Q: What does LDA give for intermetallic Fe3CoPtNi (space group P4mm)?
A: The density of states within about 0.2 eV of the Fermi energy is 1.065 states/eV per atom, the spin polarization P close to the Fermi level is -72.27 % and the maximum atom-resolved spin moment is 2.789 μ_B.

When LiTaO3 (R3c) is measured, the volume is 10.56 Å³/atom (diffraction).
Task: estimate the GGA-PBE result for ferroelectric LiTaO3.
Answer: cell volume per atom 10.9 Å^3/atom

Q: What does rev-vdW-DF2 give for Sn2Pb2SSe3 (space group Pm) (external pressure of 2 GPa)?
A: The computed minimum vertical band gap is 0.699 eV.

Task: estimate the r²SCAN result for Y2GaAlAs4 (space group Cm) (remark: doubtful: it includes the strain energy of another functional's geometry).
Answer: ΔHf -0.77 eV per atom

Task: estimate the PET-OMat-S (machine-learned potential) result for Ge2CoZnS4 (space group P4/mmm) (remark: without LO-TO splitting).
Answer: ω_max(Γ) 456 1/cm

Task: estimate the GGA-PBEsol result for ordered CoSi0.5Ge0.5 (space group P4/mmm) (+2% [110] uniaxial strain).
Answer: density of states within about 0.2 eV of the Fermi energy 0.779 states/eV per atom, ⟨vF⟩ 3.048 10⁵ m/s, spin polarization P close to the Fermi level -45.83 % and maximum atom-resolved spin moment 0.570 μ_B

As measured, ZnTe (P63mc) has a band gap of 2.3 eV (nanostructure, micro-photoluminescence of single nanowires at room temperature).
Task: estimate the HSE03 result for wurtzite ZnTe.
Answer: computed minimum vertical band gap 2.106 eV

Task: estimate the GGA-PBEsol result for BaSrHf2S6 (space group P-6m2).
Answer: lattice constant a 6.714 angstrom, c-axis lattice parameter 6.072 angstrom, mass density 5.424 g/cm3 and mean NN distance 2.684 angstrom

Task: estimate the LDA result for V2WMoSi8 (vanadium tungsten molybdenum silicide) (space group Cmm2).
Answer: cell volume per atom 12.8 Å^3/atom

Q: What does GGA-PBE give for Sn5Si7 (tin silicide) (space group P3m1) (under biaxial strain of +0.8% in the (10-10) plane)?
A: The strain-induced change in total energy is 0.512 meV/atom and the avg. in-plane stress (+ = tension) is 0.692 GPa.

Q: What does MACE-MPA-0 (machine-learned potential) give for Ag4CuNiIn2 (space group Pmm2)?
A: The ΔHf is 0.03 eV per atom.

Q: What does GGA-PBEsol give for MgZnPI (space group P3m1) (under biaxial strain of +1.6% in the (0001) plane)?
A: The cell volume per atom is 28.5 Å^3/atom.